DFT results

As measured, unstrained TiCr2 (P63/mmc) has a volume of 14.05 Å³/atom (diffraction). r2SCAN predicts that C15 TiCr₂ ([111] axis strained uniaxially by +0.5%) has a volume per atom of 13 Å³/atom.

rSCAN gives BaMg₂O₃ (Immm, orthorhombic) ((100) in-plane biaxial strain of +1.6%, no out-of-plane cell relaxation) a calculated bandgap of 3.7 eV.

mTASK gives In₄PSb₃ (Amm2, orthorhombic) (in the Ga₄PSb₃ lattice) (remark: doubtful: the cells may differ in a second way, such as a distortion that only some of them made, so their differences needn't come from the stated change) a calculated Eg^dir of 0.717 eV.

PBEsol predicts that In₂GaSbAs₂ (Imm2, orthorhombic) has a lowest zone-center optical phonon frequency (negative if imaginary) of 50.99 cm^-1, a direction-averaged lattice contribution to the thermal conductivity at 300 K of 13.45 W m-1 K-1 and an isotopically pure lattice thermal conductivity κ_pure at 300 K, averaged over x, y and z of 13.52 W m-1 K-1.

SevenNet-0 (machine-learned potential) gives Mg2Mn5Se2Te5 (R3m) (remark: not the ground state) a C44 of 6.70 GPa, a polycrystalline Poisson's ratio ν (Hill average) of 0.391, a polycrystalline longitudinal sound velocity of 3.584 km s⁻¹, an isotropic aggregate VS of 1.519 km s⁻¹ and a Debye characteristic temperature from elastic data of 162.9 K.

MACE-MPA-0+D3(BJ) (machine-learned potential) predicts that Cd2ScIn3O8 (R-3m) has an isotropic aggregate VS of 2.654 km s⁻¹ and a Debye characteristic temperature from elastic data of 369.3 K.

PBEsol gives WV₃N₄ (P3m1, trigonal) a volume per atom of 11 Å³/atom.

PBEsol+DMFT predicts that MgNi₂Zn₃ (P6/mmm, hexagonal) has a calculated bandgap of 0.0 eV.

PBEsol predicts that NiCu₂Al (P4/mmm, tetragonal) has a heat of formation of -0.3 eV per atom.

r²SCAN0 gives NaAu₂AlF₆ (R-3, rhombohedral) a volume per atom of 13 Å³/atom.

HSE06 gives TiWC (I4₁md, tetragonal) a volume per atom of 12 Å³/atom.

PBEsol+SOC gives FePt₂ (Immm, orthorhombic) a magnetic moment of 1.2 μB per atom.

PET-OMAD-S (machine-learned potential) gives BaSrAg₂Zn₂ (P-3m1, trigonal) (remark: without LO-TO splitting) a top zone-centre optical mode of 169 cm^-1.

PBEsol predicts that Ca₂LuWO₆ (C2/m, monoclinic) has a lowest zone-center optical phonon frequency (negative if imaginary) of 93.50 cm^-1.

LDA gives Ta₂PdSi₂ (Immm, orthorhombic) a calculated bandgap of 0.0 eV.

HSE03 predicts that AlInGa₂As₃Sb (Amm2, orthorhombic) has a formation energy referenced to the Amm2 phases of In₂Ga₂As₃Sb and Al₂Ga₂As₃Sb of 26.54 meV per atom.

HSE06 predicts that CsRbK2Br4 (P2/m) (on the lattice of CsRbK2Cl4) has a lowest zone-center optical phonon frequency (negative if imaginary) of 27.23 cm^-1.

r2SCAN predicts that K2TlTaSe4 (I-42m) (-2.4% biaxial strain in the (001) plane) has a calculated bandgap of 2.4 eV.

r2SCAN gives LiTaF₆ (lithium hexafluorotantalate) (C2/m, monoclinic) an ε(0) of 6.

PBEsol predicts that CrFeCoSn (F-43m) (remark: without LO-TO splitting) has a top zone-centre optical mode of 247 cm^-1.

HSE06 gives Hg₃Cu (I4/mmm, tetragonal) (remark: doubtful) an average Fermi velocity of 12.24 10⁵ m/s.

r²SCAN+D3(BJ) gives TiSnPtSe₆ (P3m1, trigonal) ((0001) plane strained biaxially by +1.2%) (remark: without LO-TO splitting) a top zone-centre optical mode of 270 cm^-1.

DD-r²SCANH gives monoclinic barium carbonate (P2₁/m, monoclinic) a calculated bandgap of 8.4 eV.

MACE-MPA-0 (machine-learned potential) gives CaGa2O4 (P21/m) a heat of formation of -2.3 eV per atom.